First-principles data

RbAgSb2Te4 (R-3m) / r2SCAN+rVV10 / total magnetic moment per atom 0.00 Bohr magnetons per atom
Ca₄Ga₂As₂S₃ (R3m, no. 160) / DFT (r2SCAN) / formation energy from the elements -1.62 eV/atom
B2 LuHg / DFT (r2SCAN) / total magnetic moment per atom 0.00 Bohr magnetons per atom
KNi₂Te₂ (I4/mmm, no. 139) / r2SCAN+rVV10 (remark: the magnetic order is undecided) / maximum local magnetic moment 0.65 Bohr magnetons / saturation magnetic polarisation J_s 0.00 T / unsigned degree of spin polarisation at E_F 0.0 % / energy gain of the FM state over the most stable alternative spin configuration -1 meV per magnetic atom
Bi2Sb2Te2S (R-3m) / rev-vdW-DF2 / mean atomic volume 31.5 Å3/atom
BiAuO2 (P21/m), gap: HSE06, wavelength: 589, thickness: 500 / r2SCAN with independent particles and HSE06's gap / electronic contribution to the relative permittivity at the independent-particle level 6.56
Rb₂(IO₃)(NO₃) (Cm, no. 8) / DFT (r2SCAN) / mean atomic volume 17.8 Å3/atom
NaAuSe (Cmcm, no. 63) / r2SCAN+rVV10 / mean atomic volume 23.9 Å3/atom
LaScS3 (Pnma), temperature: 300 / Boltzmann equation in PET-MAD, on a structure that the potential relaxed and DFT didn't / coherence fraction κ_C/κ_L at 300 K (MLIP, BTE) 10 % / relative contribution of four-phonon processes to the scattering of heat-carrying modes at 300 K, from the Boltzmann transport equation with a machine-learned potential 6 % / κ-weighted median phonon MFP (MLIP, BTE, 300 K) 38.1 nm
LiHg₂TaF₈ (P-1, no. 2) / hybrid DFT (HSE06) / optical permittivity ε_opt 2.28 / wavenumber of the lowest optical phonon at the Γ point 23 cm-1 / highest Γ-point phonon frequency including LO–TO splitting 693 cm-1
DyPdSb (F-43m) / DFT (r2SCAN) / mean atomic volume 23.5 Å3/atom
TlPaOCl4 (C2/m) / hybrid DFT (HSE06) / calculated E_g 4.00 eV
BaCaGe (Pnma, no. 62) / DFT (r2SCAN) / formation energy from the elements -0.72 eV/atom
RbPb4Bi3 (R-3m) / DFT (r2SCAN) / rms Fermi velocity 5.66 10⁵ m/s / intermediate plasma frequency ω_p normalized to the smallest ω_p 4.2
ZrPdSn (F-43m), temperature: 300 / PET-OMAD, anharmonic (SCPH), on a structure that the potential relaxed and DFT didn't / lowest static mode wavenumber in the superlattice at 300 K from SCPH using a machine-learned force field 52 cm-1 / SCPH static frequency of the lowest cell-doubling phonon at 300 K with an MLIP 81 cm-1 / static frequency of the lowest Γ-point optical phonon, if polar, at 300 K from SCPH with a machine-learned potential 171 cm-1 / anharmonicity measure σ^A at 300 K (SCPH, MLIP) 0.16 / F_vib(300 K, SCPH, MLIP) -28.5 meV/atom / lowest temperature of dynamical stability from SCPH with an MLIP 0.0 K
AcTe₂Se (Cmcm, no. 63), NM calculation / r2SCAN+rVV10 / formation energy from the elements -1.47 eV/atom
rhombohedral CsGeCl3 (R3m) / hybrid DFT (HSE06) / mean atomic volume 34.0 Å3/atom
CaBrCl (Pca2₁, no. 29) / r2SCAN+rVV10 / mean atomic volume 26.5 Å3/atom
Rb₃CrN₃ (Cmcm, no. 63) / DFT (r2SCAN) / total magnetic moment per atom 0.00 Bohr magnetons per atom
c-Na₃PSe₄ / DD-r2SCANH with spin-orbit coupling / calculated E_g 2.61 eV
dolomite-type BaSn(BO₃)₂ / DFT (r2SCAN) / ρ_calc 4.80 g/cm3 / signed distance to the hull of all other phases (positive above) -22 meV/atom / E_coh per atom 6.08 eV/atom
RbBa₃Bi₄O₁₂ (R32, no. 155) / r2SCAN, from the optical spectrum / intraband plasma frequency 3.18 eV
SrNiO₂ (Fd-3m, no. 227) / r2SCAN+U / formation energy from the elements -1.96 eV/atom
HfTiNiRh5 (P4/mmm) / DFT (PBEsol) / ρ_calc 11.98 g/cm3 / density of states at the Fermi level 0.79 per eV per atom
PbI₂ (Pnma, no. 62) / r2SCAN+rVV10 / wavenumber of the lowest optical phonon at the Γ point 12 cm-1 / highest Γ-point phonon frequency including LO–TO splitting 120 cm-1 / mean polar phonon frequency 42 cm-1
Tm₂Cd₂Zn₁₅ (R-3m, no. 166) / r2SCAN, Reuss's bound at 300 K / r2SCAN Reuss-averaged bulk modulus at 300 K 86 GPa
Ni₃Ga₄Si₃ (Im-3m, no. 229) / DFT (r2SCAN) / total magnetic moment per atom 0.00 Bohr magnetons per atom
cubic ZrPt₃ / DFT (r2SCAN) / total solar absorptance of a smooth, flat surface 43 % / Q_LSP (−ε′/ε″) at 633 nm 0.00 / R at 633 nm 60 % / visible light transmittance of a film 10 nm thick 13 % / polarization contrast in reflectance at 633 nm 0 points / principal plasma energy ratio ħω_p,mid/ħω_p,max 1
Ba₂CaCl₆ (P-62m, no. 189) / r2SCAN+rVV10 (remark: without LO-TO splitting) / top zone-centre optical mode 243 cm-1
Li₄ZnO₃ (I-4m2, no. 119) / r2SCAN+D4 / formation energy from the elements -1.90 eV/atom
Zr₃Ti₂Ir₃H (P6₃/mcm, no. 193) / a learned potential, quasi-harmonic to first order, on a structure that the potential relaxed and DFT didn't / thermal expansion coefficient along the c axis at 300 K from a machine-learned potential 6.3 10⁻⁶/K
YBi₂O₄Cl (P4/mmm, no. 123) / DFT (LDA) / calculated E_g 1.29 eV; vs experiment: band gap 2.5 eV (powder, diffuse reflectance)